Calculations on ScAgCuIn intermetallic (F-43m, No. 216) with DFT (LDA) yield a D(E) averaged from about 0.2 eV below to about 0.2 eV above E<sub>F</sub> of 0.395 states/eV per atom and a ⟨v<sub>F</sub>⟩ of 5.957 10⁵ m/s.
With hybrid DFT (HSE06), we obtain for AgInSe2O8 (C2/m) an electron effective mass m* of 0.41 mₑ.
With DFT (r2SCAN), we obtain for TaMoZn<sub>4</sub> intermetallic (F-43m, No. 216) an electron-phonon mass enhancement parameter λ of 0.318 and an electron MFP at 300 K of 6.229 nm.
With DFT (PBEsol), we obtain for Mn<sub>2</sub>AlPd<sub>9</sub> intermetallic (P-3m1, No. 164) a magnetization M of 0.68 μB per atom.
Calculations on Na<sub>2</sub>YSbSe<sub>4</sub> (P2/m, No. 10) with DD-r2SCANH yield a computed band gap of 2.03 eV.
With rMGGAC, we obtain for Na2LiPSe4 (I-4) an electron effective mass m* of 0.68 mₑ.
With PET-OMat-S (machine-learned potential), we obtain for Al2B2P3As (P3m1) a G<sub>VRH</sub> of 55.36 GPa, a VRH-averaged elastic modulus E of 139.4 GPa, an elastic stiffness c11 of 151.3 GPa, an elastic stiffness c12 of 51.00 GPa, an elastic stiffness c13 of 55.51 GPa and an elastic stiffness c33 of 267.8 GPa.
With hybrid DFT (HSE06), we obtain for manganese iron zinc nitride (MnFe<sub>2</sub>ZnN) (P4/mmm, No. 123) (-1% biaxial strain in the (110) plane) a magnetization M of 1.72 μB per atom.
Calculations on Y<sub>2</sub>GeO<sub>5</sub> (yttrium oxyorthogermanate) (Cmc2<sub>1</sub>, No. 36) (+2% biaxial strain in the (001) plane) with SCAN0 yield a computed band gap of 4.76 eV.
Calculations on ZrRuSi (Pnma) with DFT (r2SCAN) yield a θ<sub>D</sub> from the mean sound velocity of 456.7 K.
With DFT (PBEsol), we obtain for hafnium niobium molybdenum nitride (HfNbMo<sub>2</sub>N<sub>4</sub>) (P2/m, No. 10) a bulk modulus B<sub>0</sub> of 334 GPa.
Calculations on BaSrB2S5 (P1) with DFT (r2SCAN) yield a computed band gap of 2.88 eV.
Calculations on SbAsP<sub>6</sub> (R3, No. 146) with hybrid DFT (HSE06) yield an average volume per atom of 21.7 Å3/atom.
With r2SCAN+D3(BJ)-ATM, we obtain for 10H-zinc monosulfide (-2.4% biaxial strain in the (0001) plane) an average volume per atom of 18.7 Å3/atom. Experimentally, unstrained ZnS (10-layer polytype, P63mc) has a volume of 19.76 Å³/atom (diffraction).
Calculations on PdNi<sub>2</sub>AgSn<sub>2</sub> intermetallic (Cmmm, No. 65) (+2.4% biaxial strain in the (100) plane) with hybrid DFT (HSE06) yield a D(E) averaged from about 0.2 eV below to about 0.2 eV above E<sub>F</sub> of 0.404 states/eV per atom, a strain energy per atom of 8.097 meV atom⁻¹ and a half-trace of the in-plane stress tensor (compression negative) of 3.071 GPa.
With PET-OMAD-S (machine-learned potential), we obtain for KNa<sub>2</sub>Ag<sub>3</sub>SbP (R3m, No. 160) an elastic stiffness c44 of 12.54 GPa, a Voigt-Reuss-Hill Poisson ratio ν<sub>VRH</sub> of 0.305, a longitudinal wave velocity of the polycrystalline aggregate of 3.130 km s⁻¹, a transverse sound velocity v<sub>t</sub> of the polycrystalline aggregate of 1.659 km s⁻¹ and a θ<sub>D</sub> from the mean sound velocity of 190.3 K.
With DFT (r2SCAN), we obtain for Al<sub>3</sub>PTe<sub>2</sub> (I4/mmm, No. 139) (remark: doubtful: this method may have relaxed the cell to another structure than the given one) a min. optical phonon freq. at Γ (imag. as negative) of 46.17 cm⁻¹.
Calculations on GaAl<sub>3</sub>N<sub>3</sub>As (Amm2, No. 38) with DFT (r2SCAN) yield a mass density of 4.223 g/cm³, a mean distance to the closest neighbouring atom of 1.999 Å, a length of lattice vector a of 3.308 Å, a b lattice parameter of 6.808 Å, a length of lattice vector c of 9.345 Å and an As-site bond length averaged over the 4 nearest neighbours of 2.267 Å.
With rVV10, we obtain for HfZrNbTe6 (P3m1) (+1.6% biaxial strain in the (0001) plane, other dimensions held) a D(E) averaged from about 0.2 eV below to about 0.2 eV above E<sub>F</sub> of 0.504 states/eV per atom, a strain energy per atom of 4.191 meV atom⁻¹ and a half-trace of the in-plane stress tensor (compression negative) of 1.413 GPa.
Calculations on KN<sub>3</sub> (potassium azide) (P4/mmm, No. 123) with HSE06@PBE yield a computed band gap of 4.82 eV.
Calculations on CIN (R3m, No. 160) (at 1 GPa) with r2SCAN+D3(BJ) yield an average volume per atom of 23.3 Å3/atom.
Calculations on C<sub>2</sub>I<sub>4</sub>S<sub>2</sub> (P2<sub>1</sub>/c, No. 14) with r2SCAN+D3(BJ) yield a mean electronic dielectric constant ε<sub>∞</sub> of 5.163 and a mean long-wavelength refractive index of 2.272.
With DFT (PBEsol), we obtain for Mn4Fe2GeSi (P-4m2) (at 8 GPa) (remark: doubtful) a min. optical phonon freq. at Γ (imag. as negative) of 162.5 cm⁻¹.
Calculations on Zn<sub>6</sub>S<sub>4</sub>SeTe (P3m1, No. 156) with MS-PBEl yield an average volume per atom of 21.9 Å3/atom.
Calculations on GeCdSn<sub>2</sub>SbAs<sub>3</sub> (Cm, No. 8) with hybrid DFT (HSE06) (remark: doubtful: it includes the strain energy of another functional's geometry) yield an enthalpy of formation of 0.01 eV atom⁻¹.
Calculations on VCr<sub>3</sub> intermetallic (Fm-3m, No. 225) with DFT (LDA) yield an enthalpy of formation of -0.07 eV atom⁻¹.
With PET-OMAD-S (machine-learned potential), we obtain for Al<sub>5</sub>C<sub>3</sub>N (P6<sub>3</sub>mc, No. 186) (+1% uniaxial strain along [11-20]) an average volume per atom of 11.4 Å3/atom. Experiment gives unstrained Al5C3N (P63mc) a volume of 11.22 Å³/atom (diffraction).
With DFT (PBEsol), we obtain for Zr4Nb4Al3Ga (Amm2) an enthalpy of formation of -0.33 eV atom⁻¹.
With PET-OMAD-S (machine-learned potential), we obtain for In<sub>3</sub>Al<sub>4</sub>P<sub>3</sub>As<sub>4</sub> (R3m, No. 160) a G<sub>VRH</sub> of 31.70 GPa, a VRH-averaged elastic modulus E of 82.02 GPa, an elastic stiffness c11 of 114.2 GPa, an elastic stiffness c12 of 45.25 GPa, an elastic stiffness c13 of 37.25 GPa and an elastic stiffness c33 of 128.2 GPa.
Calculations on Hf<sub>2</sub>SSe<sub>2</sub>Te (P3m1, No. 156) with r2SCAN+D3(BJ) yield a min. optical phonon freq. at Γ (imag. as negative) of 20.30 cm⁻¹.
With DFT (LDA), we obtain for L12 FePd<sub>3</sub> (Pm-3m, No. 221) (+3% biaxial strain in the (110) plane) an average volume per atom of 14.1 Å3/atom.
With LDA+SOC, we obtain for mercury chromium fluoride (HgCrF<sub>6</sub>) (R-3, No. 148) a computed band gap of 0.00 eV.